Computed values

Task: estimate the GGA-PBEsol result for BaCaTi2O6 (P4/mmm) (+1.5% biaxial strain in the (001) plane, other dimensions held).
Answer: mean nearest-neighbour (NN) spacing 2.114 Å, minimum distance from Ti to its nearest neighbors 1.892 Å and distance from Ti to its farthest first-shell neighbor 2.008 Å

Task: estimate the GGA-PBE result for RuIrSi4 (P4/mmm).
Answer: average DOS within approximately ±0.2 eV of the Fermi level 0.549 states/eV per atom

Task: estimate the SevenNet-0 (machine-learned potential) result for LaYSc2O6 (P4/mmm).
Answer: atomic volume 13.3 Å^3/atom

In experiments on Si0.5Ge0.5 (alloy, amorphous), the optical gap is 1.45 eV (film, hydrogenated a-Si,Ge:H, about 50 at.% Ge, glow discharge, Tauc plot).
Task: estimate the PW91 result for SiGe (Pmna) (+3% shear strain between [100] and [010]) (remark: doubtful: the k-points may have missed a band edge, or a crossing of bands).
Answer: calculated electronic band gap 0.38 eV

When unstrained MoN (P63mc) is measured, the volume is 10.01 Å³/atom (diffraction).
Q: What does PET-MAD-S 1.6 (machine-learned potential) give for delta3-MoN (-1% biaxial strain in the (0001) plane)?
A: The atomic volume is 9.9 Å^3/atom.

Task: estimate the GGA-PBEsol result for MnSbS2Br (C2/m) (spins alternating (001) planes).
Answer: density ρ 4.912 g/cm^3 and mean nearest-neighbour (NN) spacing 2.513 Å

Task: estimate the GGA-PBE result for HfTi3O8 (Pmmm).
Answer: atomic volume 11.2 Å^3/atom

Q: What does GGA-PBEsol give for SrCa4S5 (R-3m)?
A: The calculated electronic band gap is 2.15 eV.

Q: What does PET-OMat-S (machine-learned potential) give for Al3GaP4 (P-43m)?
A: The atomic volume is 20.9 Å^3/atom.

Q: What does GGA-PBE give for Pt2GeSi (Pmn21)?
A: The atomic volume is 16.1 Å^3/atom.

Task: estimate the PET-OMat-S (machine-learned potential) result for Ru2CuNi (Pmmm) (+3% biaxial strain in the (001) plane).
Answer: atomic volume 13.0 Å^3/atom

Task: estimate the r2SCAN+rVV10 result for PdTaNbSe6 (Cm) (+0.75% biaxial strain in the (001) plane).
Answer: atomic volume 22.5 Å^3/atom

Task: estimate the DFT-LDA result for WVS2Se2 (P3m1) (remark: doubtful: it includes the strain energy of another functional's geometry).
Answer: formation energy from the elements -0.85 eV atom⁻¹

Task: estimate the HSE result for an ultrathin sheet of SnSSe.
Answer: calculated electronic band gap 1.72 eV

Q: What does r²SCAN give for Zr3TiN4 (P4/mmm)?
A: The lattice parameter along the a axis is 3.198 Å, the cell length c is 9.025 Å, the density ρ is 6.793 g/cm^3 and the mean nearest-neighbour (NN) spacing is 2.204 Å.

Measurements on WO3 (monoclinic, P21/c) find a band gap of 2.61 eV (powder, UV-vis diffuse reflectance).
Q: What does GGA-PBEsol give for WO3 (Pm-3m) (remark: doubtful)?
A: The calculated electronic band gap is 0.54 eV.

Task: estimate the GGA-PBEsol result for MnCo6Pt (P4/mmm) (-1% uniaxial strain along [110]) (remark: doubtful).
Answer: average DOS within approximately ±0.2 eV of the Fermi level 1.128 states/eV per atom, spin polarisation of the electronic states near the Fermi level -53.08 %, maximum site-projected spin moment 2.470 μB, strain energy per atom 1.259 meV/atom and uniaxial normal stress (compression negative) -3.849 GPa

Q: What does GGA-PBEsol give for CaPbZr2O6 (Pmm2) (remark: doubtful: it includes the strain energy of another functional's geometry)?
A: The formation energy from the elements is -2.91 eV atom⁻¹.

Task: estimate the DFT-LDA result for Ge5Si (Imm2) (+1.5% biaxial strain in the (001) plane, other dimensions held) (remark: doubtful).
Answer: electron effective mass 0.12 m₀

Q: What does rev-vdW-DF2 give for AlB2Sb3 (Fmm2)?
A: The formation energy from the elements is 0.79 eV atom⁻¹.

Q: What does MACE-MPA-0 (machine-learned potential) give for MoVSe4 (Cmmm)?
A: The atomic volume is 21.5 Å^3/atom.

Task: estimate the PET-OMAD-S (machine-learned potential) result for β-Mg3As2 (P-3m1) (remark: without LO-TO splitting).
Answer: highest phonon wavenumber at q = 0 (without LO–TO splitting) 284 1/cm

Q: What does DFT-LDA give for half-Heusler YPtSb (-2% biaxial strain in the (001) plane)?
A: The electron effective mass is 0.05 m₀.

Q: What does PET-OMat-S (machine-learned potential) give for MgZr3 (Pm-3m)?
A: The Voigt–Reuss–Hill shear modulus is 36.04 GPa, the polycrystalline Young's modulus (Hill) is 92.53 GPa, the elastic constant C11 is 108.4 GPa, the elastic constant C12 is 52.83 GPa and the elastic constant C44 is 42.87 GPa.

Q: What does r²SCAN give for Cd2TiSnO6 (R3) (+2% biaxial strain in the (0001) plane)?
A: The atomic volume is 12.8 Å^3/atom.

Task: estimate the LAK result for CuAlAs2P2 (C2) (-0.5% biaxial strain in the (001) plane).
Answer: calculated smallest valence-to-conduction band gap at the same k-point 1.574 eV

Q: What does GGA-PBE give for Pb6SSe5 (P2/m)?
A: The atomic volume is 29.5 Å^3/atom.

Q: What does r²SCAN give for GeTiO4 (P-4m2)?
A: The calculated electronic band gap is 2.59 eV.

Q: What does SCAN give for KTaO3 (Pm-3m) (-3.6% biaxial strain in the (001) plane) (remark: doubtful)?
A: The hole effective mass (harmonic mean over directions) is 1.416 m₀.

Q: What does DFT-LDA give for Ni3Sn2Bi2 (C2/m) (-1.5% biaxial strain in the (001) plane)?
A: The atomic volume is 18.1 Å^3/atom.

Task: estimate the GGA-PBE result for a sheet of LaScGeI2 (on the lattice of LaYGeI2) (remark: doubtful).
Answer: electron affinity (EA) 4.53 eV

Task: estimate the GGA-PBEsol result for Cd2ZnSeTe2 (P3m1) (+1.5% biaxial strain in the (0001) plane, other dimensions held) (remark: without LO-TO splitting).
Answer: highest phonon wavenumber at q = 0 (without LO–TO splitting) 184 1/cm